Computed values

ZrRb2F6 [P-3m1] | vdW-DF3-opt2 | lattice constant a: 6.099 Å | lattice constant c: 4.746 Å [experiment: a = 6.16, c = 4.82 Å (X-ray diffraction)]
Li6Rb5B11O22 [C2] | optB86b-vdW | lattice constant a: 11.629 Å | lattice constant b: 7.137 Å | lattice constant c: 13.716 Å | cell angle β: 106.46 degrees
BaPdI4O12 [P1] | optB88-vdW | lattice constant a: 5.728 Å | lattice constant b: 7.326 Å | lattice constant c: 8.052 Å | cell angle α: 105.62 degrees | cell angle β: 93.71 degrees | cell angle γ: 112.69 degrees
SrGa2S4 [Fddd] | optB88-vdW | lattice constant a: 12.328 Å | lattice constant b: 20.629 Å | lattice constant c: 20.897 Å [experiment: a = 12.222, b = 20.501, c = 20.843 Å (orthorhombic layered, single crystal, 293 K, Fddd setting, single-crystal XRD, on the paper's own axes)]
Ni2TmB2C [I4/mmm] | PBE+D3 | lattice constant a: 3.463 Å | lattice constant c: 10.419 Å [experiment: a = 3.494, c = 10.613 Å (298 K)]
CrB-type PtHf | vdW-DF3-opt2 | lattice constant a: 3.374 Å | lattice constant b: 10.281 Å | lattice constant c: 4.275 Å
GdRh [Pm-3m] | revPBE+D3 | lattice constant a: 3.394 Å [experiment: a = 3.442 Å (CsCl type)]
Hf3Ge2 [P4/mbm] | PBE+D3 | lattice constant a: 7.096 Å | lattice constant c: 3.665 Å [experiment: a = 7.06, c = 3.72 Å (U3Si2 type)]
covellite CuS [P63/mmc] | RPBE | lattice constant a: 3.853 Å | lattice constant c: 16.732 Å [experiment: a = 3.792, c = 16.34 Å (covellite, 298 K, X-ray diffraction)]
NaVSi2O6 [C2/c] | GGA-PBEsol | lattice constant a: 9.720 Å | lattice constant b: 8.713 Å | lattice constant c: 5.253 Å | cell angle β: 107.05 degrees [experiment: a = 9.634, b = 8.741, c = 5.296 Å (on the paper's own axes)]
Ga4BaSe7 [Pc] | HSE | lattice constant a: 7.677 Å | lattice constant b: 6.583 Å | lattice constant c: 14.968 Å | cell angle β: 120.73 degrees [experiment: a = 7.625, b = 6.511, c = 14.702 Å (X-ray diffraction, on the paper's own axes)]
ZnO | r²SCAN | lattice constant a: 3.238 Å | lattice constant c: 5.216 Å [experiment: a = 3.25, c = 5.206 Å]
EuSe2 [I4/mcm] | HSE | lattice constant a: 6.403 Å | lattice constant c: 7.902 Å [experiment: a = 6.396, c = 7.859 Å (tetragonal, single crystal, 273 K, single-crystal X-ray diffraction)]
Zn3As2 [P42/nmc] | r2SCAN-L | lattice constant a: 8.359 Å | lattice constant c: 11.783 Å [experiment: a = 8.32, c = 11.76 Å (Zn3P2 type)]
Cd3Cs2Te4 [Ibam] | GGA-PBE | lattice constant a: 6.899 Å | lattice constant b: 13.423 Å | lattice constant c: 15.808 Å [experiment: a = 6.667, b = 13.01, c = 15.39 Å (diffraction, on the paper's own axes)]
Mo3Sb7 [Im-3m] | HSE06+D3 | lattice constant a: 9.390 Å [experiment: a = 9.551 Å (cubic Ir3Ge7-type, powder X-ray diffraction)]